Simulation summary

CuCo4Ru2 in P3m1 by GGA-PBEsol → electronic DOS in a window of about ±0.4 eV centered on the Fermi energy 1.038 states/eV per atom, near-EF spin polarization -29.20 %, largest on-site spin moment 1.681 μB
A15 Mo3Al in Pm-3n by OFR2 → electronic DOS in a window of about ±0.4 eV centered on the Fermi energy 0.458 states/eV per atom
Bi2Ti in Fddd by r2SCAN+SOC → electronic DOS in a window of about ±0.4 eV centered on the Fermi energy 0.566 states/eV per atom
Sn4Ni3PdSr2 in P-4m2 by GAM → electronic DOS in a window of about ±0.4 eV centered on the Fermi energy 0.612 states/eV per atom
W3NbS4Se4 in P-6m2, neutral antisite W on the Se sublattice (site 2 of 2), 36-atom cell by rev-vdW-DF2 → electronic DOS in a window of about ±0.4 eV centered on the Fermi energy 0.325 states/eV per atom
LaMg2Si2 in I4/mmm by GGA-PBEsol → electronic DOS in a window of about ±0.4 eV centered on the Fermi energy 0.441 states/eV per atom
Ti3CAsN in P-3m1 by TASK → electronic DOS in a window of about ±0.4 eV centered on the Fermi energy 0.330 states/eV per atom
NbTa2Hf3C6 in Pmm2, N dopant on a C site (site 2 of 6), 16.7% N by r2SCAN+rVV10 → electronic DOS in a window of about ±0.4 eV centered on the Fermi energy 0.271 states/eV per atom
Zn4AgLa2Ge3 in P-4m2 by r2SCAN+SOC → electronic DOS in a window of about ±0.4 eV centered on the Fermi energy 0.260 states/eV per atom
TiZr2Hf4N7 in R3m by TPSS → electronic DOS in a window of about ±0.4 eV centered on the Fermi energy 0.336 states/eV per atom
Sn4Ga3MgSr2 in C222, Bi dopant on a Sn site (site 1 of 3), 1 in 12 by vdW-DF-cx → electronic DOS in a window of about ±0.4 eV centered on the Fermi energy 0.347 states/eV per atom
3R-niobium diselenide, Ta dopant on a Nb site, 14.3% Ta by r2SCAN+D3(BJ) (remark: doubtful: the cells may differ in a second way, such as a distortion that only some of them made, so their differences needn't come from the stated change) → electronic DOS in a window of about ±0.4 eV centered on the Fermi energy 0.655 states/eV per atom
Zr15C10N2O3 in P-1, far pair by BLYP → electronic DOS in a window of about ±0.4 eV centered on the Fermi energy 0.308 states/eV per atom
Ru6ScP4 in P-6m2, neutral Ru-site vacancy (4-fold site), 33-atom cell by HSE06 → electronic DOS in a window of about ±0.4 eV centered on the Fermi energy 0.333 states/eV per atom
AlZn5Cu6 in Cmmm by r²SCAN → electronic DOS in a window of about ±0.4 eV centered on the Fermi energy 0.222 states/eV per atom
LaYOs4 in F-43m, Zr substituting for Y, 1 in 4 by HSE06 → electronic DOS in a window of about ±0.4 eV centered on the Fermi energy 0.705 states/eV per atom
Al5RhLa in P4/mmm, neutral antisite La on the Rh sublattice, 28-atom cell by r2SCAN+SOC (remark: doubtful: a label or description may not fit the structure that was computed) → electronic DOS in a window of about ±0.4 eV centered on the Fermi energy 0.425 states/eV per atom
TiNb3C3 in R3m, neutral N interstitial, 28-atom cell by LDA → electronic DOS in a window of about ±0.4 eV centered on the Fermi energy 0.354 states/eV per atom
NbTi5ZrN7 in Cm, O dopant on a N site (site 1 of 7), 1 in 21 by HSE06 → electronic DOS in a window of about ±0.4 eV centered on the Fermi energy 0.307 states/eV per atom
L12 PtFe3 in Pm-3m by GGA-PBEsol → electronic DOS in a window of about ±0.4 eV centered on the Fermi energy 1.244 states/eV per atom, near-EF spin polarization -25.98 %, largest on-site spin moment 2.620 μB; vs experiment: ordered moment 2.7 μB (for Fe)
Cu3Au4Ni in Pmmm, neutral Cu-site vacancy (next to 8 Au, 2 Cu and 2 Ni), 32-atom cell by GGA-PBEsol → electronic DOS in a window of about ±0.4 eV centered on the Fermi energy 0.530 states/eV per atom
Nb2ZrHfSi2 in I4mm by v2-sregTM → electronic DOS in a window of about ±0.4 eV centered on the Fermi energy 0.494 states/eV per atom
TiTa2VSi8 in C2, neutral Si vacancy (next to 4 Si, 2 Ta and 2 V), 36-atom cell by r²SCAN → electronic DOS in a window of about ±0.4 eV centered on the Fermi energy 0.381 states/eV per atom
Ga2Mg4Sr in Cmmm by GGA-PBEsol → electronic DOS in a window of about ±0.4 eV centered on the Fermi energy 0.412 states/eV per atom
AmSb in R-3m, Pb substituting for Sb, 1 in 14 by PBEsol+SOC → electronic DOS in a window of about ±0.4 eV centered on the Fermi energy 2.011 states/eV per atom, total spin moment per cell 0.001 μB, largest on-site spin moment 5.981 μB, magnitude of the largest atomic orbital magnetic moment 1.086 μB
VIrCo in P63/mmc, Pt substituting for Co, 1 in 12 by vdW-DF3-opt1 → electronic DOS in a window of about ±0.4 eV centered on the Fermi energy 0.786 states/eV per atom
HgSn2Pb3Te6 in Pm, neutral Sn-site vacancy (site 1 of 2), 24-atom cell by LDA → electronic DOS in a window of about ±0.4 eV centered on the Fermi energy 0.412 states/eV per atom
CuPt14Ta in P4/mmm, Al dopant on a Pt site (site 5 of 5), 7.14% Al by HSE12 → electronic DOS in a window of about ±0.4 eV centered on the Fermi energy 0.495 states/eV per atom
Ta5Ti in P21/m, W dopant on a Ti site, 1 in 4 by r²SCAN → electronic DOS in a window of about ±0.4 eV centered on the Fermi energy 1.303 states/eV per atom
Ga6PdPtBa2 in R-3m by r²SCAN → electronic DOS in a window of about ±0.4 eV centered on the Fermi energy 0.262 states/eV per atom
Ir3Mo in P63/mmc by LDA → electronic DOS in a window of about ±0.4 eV centered on the Fermi energy 0.657 states/eV per atom
Ti3Zr4N7 in P-1, neutral N-site vacancy (next to 6 Zr), 28-atom cell by HSE06 → electronic DOS in a window of about ±0.4 eV centered on the Fermi energy 0.324 states/eV per atom